Calculated properties

DFT-LDA gives YLuN2 (P4/mmm) an a-axis length of 3.350 Å, a unit-cell parameter c of 4.736 Å, a mass per unit volume of 9.118 g/cm³ and a mean nearest-neighbour (NN) spacing of 2.368 Å.

PBE+U gives Ag2VOF5 (P31) an a-axis length of 5.565 Å and a unit-cell parameter c of 14.82 Å.

Experimentally, unstrained Tl2SnTe3 (orthorhombic, Pnma) has a density of 7.53 g/cm³ (directly measured). rev-vdW-DF2 predicts that Tl2SnTe3 (C2/m) ((001)-plane biaxial strain: +1.2%) has an a-axis length of 24.65 Å, a b of 4.416 Å, a unit-cell parameter c of 7.967 Å, a mass per unit volume of 6.983 g/cm³, a mean nearest-neighbour (NN) spacing of 3.000 Å and a minimum first-shell distance around Te of 2.761 Å.

DFT (PBE) gives ordered Ge0.75Si0.25 (P-4m2) (uniaxial [001] strain of +1%) an a-axis length of 4.002 Å, a unit-cell parameter c of 5.726 Å, a mass per unit volume of 4.453 g/cm³, a mean nearest-neighbour (NN) spacing of 2.450 Å, a minimum first-shell distance around Si of 2.439 Å and a maximum distance from Si to its first-shell neighbors of 2.439 Å.

DFT (PBE) gives YAgO3 (P63cm) (16 GPa) an a-axis length of 6.259 Å, a unit-cell parameter c of 11.26 Å, a mass per unit volume of 6.383 g/cm³, a mean nearest-neighbour (NN) spacing of 2.046 Å, a minimum first-shell distance around Y of 2.230 Å and a maximum distance from Y to its first-shell neighbors of 2.362 Å.

DFT (PBE) predicts that ordered Ga0.5Al0.5P (P3m1) (uniaxial [11-20] strain of -1.5%) has an a-axis length of 3.883 Å, a unit-cell parameter c of 12.80 Å, a mass per unit volume of 3.185 g/cm³, a mean nearest-neighbour (NN) spacing of 2.370 Å, a minimum first-shell distance around Al of 2.368 Å and a maximum distance from Al to its first-shell neighbors of 2.390 Å.

PBE+D3(BJ) predicts that ordered GaTe0.25Se0.375S0.375 (P3m1) has an a-axis length of 3.791 Å, a unit-cell parameter c of 31.62 Å, a mass per unit volume of 4.836 g/cm³ and a mean nearest-neighbour (NN) spacing of 2.455 Å.

DFT (PBEsol) predicts that InGa2Sb2As (P3m1) (+1% biaxial strain in the (11-20) plane) has an a-axis length of 4.341 Å, a unit-cell parameter c of 10.74 Å, a mass per unit volume of 5.475 g/cm³, a mean nearest-neighbour (NN) spacing of 2.627 Å, a minimum first-shell distance around In of 2.644 Å and a maximum distance from In to its first-shell neighbors of 2.752 Å.

PBE+U gives Sr3FeGe5O14 (C2) an a-axis length of 14.44 Å, a b of 8.363 Å, a unit-cell parameter c of 5.285 Å and a ∠(a, c) of the conventional cell of 90.50 °.

DFT (PBEsol) predicts that MoAl2B2 (Imm2) has an a-axis length of 3.182 Å, a b of 7.076 Å, a unit-cell parameter c of 5.492 Å, a mass per unit volume of 4.607 g/cm³ and a mean nearest-neighbour (NN) spacing of 2.025 Å.

DFT (PBEsol) gives ZrNF (F-43m) an a-axis length of 5.133 Å, a mass per unit volume of 6.101 g/cm³ and a mean nearest-neighbour (NN) spacing of 2.223 Å.

When AgHgAsS3 (Cc) is measured, a = 6.643, c = 7.732 Å (X-ray diffraction, on the paper's own axes) and the density is 6.11 g/cm³ (laffittite). r2SCAN meta-GGA predicts that laffittite (AgHgAsS3) has an a-axis length of 6.701 Å, a b of 11.34 Å, a unit-cell parameter c of 7.847 Å, a mass per unit volume of 5.854 g/cm³, a mean nearest-neighbour (NN) spacing of 2.344 Å and a ∠(a, c) of the conventional cell of 114.1 °.

r2SCAN meta-GGA predicts that a nanosheet of ordered WS0.5Se1.5 (uniaxial strain ε_yy = +0.8%, y in-plane and ⊥ shortest lattice vector) has an a-axis length of 3.277 Å, a b of 5.726 Å, a mean nearest-neighbour (NN) spacing of 2.474 Å, a height difference Δz between the highest and lowest atoms of 3.371 Å, a minimum first-shell distance around Se of 2.529 Å and a maximum distance from Se to its first-shell neighbors of 2.552 Å.

DFT (PBEsol) predicts that NiCu2Al2 (R3m) has an a-axis length of 2.684 Å, a unit-cell parameter c of 30.16 Å, a mass per unit volume of 6.346 g/cm³ and a mean nearest-neighbour (NN) spacing of 2.505 Å.

DFT (PBEsol) gives YScAl2N4 (Pmm2) (uniaxial [100] strain of -1.5%) an a-axis length of 3.012 Å, a b of 4.561 Å, a unit-cell parameter c of 6.152 Å, a mass per unit volume of 4.790 g/cm³, a mean nearest-neighbour (NN) spacing of 2.083 Å and a minimum first-shell distance around N of 2.002 Å.

DFT (PBEsol) gives MnFeP2 (Pmn21) an a-axis length of 2.949 Å, a b of 5.181 Å, a unit-cell parameter c of 5.779 Å, a mass per unit volume of 6.497 g/cm³, a mean nearest-neighbour (NN) spacing of 2.222 Å and a minimum first-shell distance around Mn of 2.221 Å.